PBE+D3(BJ) gives ordered W0.5Mo0.5S2 [No. 6] (+2.25% biaxial strain parallel to (001), zero out-of-plane strain) a calculated smallest direct gap of 1.467 eV. In the lab, unstrained W0.5Mo0.5S2 (alloy, P63/mmc) shows a smallest direct gap of 1.92 eV (80 K, reflectance).